First-principles data

Calculations on a zinc-blende CdO(1 1 0) slab (10.9 Å film) with hybrid DFT (HSE06) yield a calculated smallest direct gap of 1.502 eV. Measurements on CdO (Fm-3m) find a smallest direct gap of 2.26 eV (polycrystal, optical, degenerate n-type, annealed at 900 C, Burstein shifted, photocurrent spectroscopy).
Calculations on the (0001) surface of α-quartz SiO2 (P3121) (5.5 Å film) with HSEsol yield a calculated smallest direct gap of 5.224 eV. Experiment gives bulk SiO2 (P42/mnm) an optical gap of 8.75 eV (single crystal, 290 K, optical absorption threshold).
With PBE0@PBE, we obtain for Rb4HCl3 (#123) a calculated smallest direct gap of 5.308 eV.
Calculations on a 2D sheet of BN (#187) (1 layer) with hybrid DFT (HSE06) yield a calculated smallest direct gap of 6.080 eV. When BN (hexagonal (layered), P63/mmc) is measured, the smallest direct gap is 6.42 eV (film, 300 K, photocurrent excitation spectroscopy).